{"compound": "Ga", "space_group": "Fm-3m", "method": "r2SCAN", "volume [A^3/atom]": 18, "experiment": "Ga (Cmcm): volume = 18.63 Å³/atom (220 K, diffraction)"}
{"compound": "Ni₃Cu₂", "space_group": "R-3m, no. 166", "method": "r2SCAN", "volume [A^3/atom]": 11}
{"compound": "PdIn₃", "space_group": "I-4, no. 82", "method": "r2SCAN", "volume [A^3/atom]": 22}
{"compound": "CuHgBeAlTe₄", "space_group": "Pc, no. 7", "method": "r²SCAN+rVV10", "volume [A^3/atom]": 27}
{"compound": "C₄N₄S₃", "space_group": "Pbcn, no. 60", "method": "r²SCAN+rVV10", "volume [A^3/atom]": 15, "experiment": "volume = 16.31 Å³/atom (293 K, diffraction)"}
{"compound": "Sc2ZnTe", "space_group": "Cmcm", "method": "r2SCAN", "volume [A^3/atom]": 23}
{"compound": "Na₂Si₃O₇", "space_group": "P-42₁m, no. 113", "method": "r2SCAN", "volume [A^3/atom]": 12}
{"compound": "Ru₃Rh", "space_group": "Amm2, no. 38", "method": "r2SCAN", "volume [A^3/atom]": 14}
{"compound": "ScAl", "space_group": "I-4m2, no. 119", "method": "PBEsol", "volume [A^3/atom]": 19}
{"compound": "CuMg₂InW₄O₁₆", "space_group": "C2, no. 5", "method": "HSE06", "volume [A^3/atom]": 14}
{"compound": "Ba₂Nb₄O₇", "space_group": "I4/mmm, no. 139", "method": "r2SCAN", "volume [A^3/atom]": 15}
{"compound": "AlF₃", "space_group": "P1, no. 1", "method": "r2SCAN", "volume [A^3/atom]": 11, "experiment": "AlF3 (R-3c): volume = 10.90 Å³/atom (diffraction)"}
{"compound": "WC-type ZrS", "space_group": "P-6m2", "method": "r²SCAN+rVV10", "volume [A^3/atom]": 18, "experiment": "ZrS (P4/nmm): volume = 19.88 Å³/atom (diffraction)"}
{"compound": "Y2Ir5B2", "space_group": "R-3m", "method": "r2SCAN", "volume [A^3/atom]": 15}
{"compound": "sillenite Bi₁₂SiO₂₀", "method": "r2SCAN", "volume [A^3/atom]": 16, "experiment": "volume = 15.63 Å³/atom (diffraction)"}
{"compound": "Ac₆AsS₅", "space_group": "P4/mmm, no. 123", "method": "r2SCAN", "volume [A^3/atom]": 29}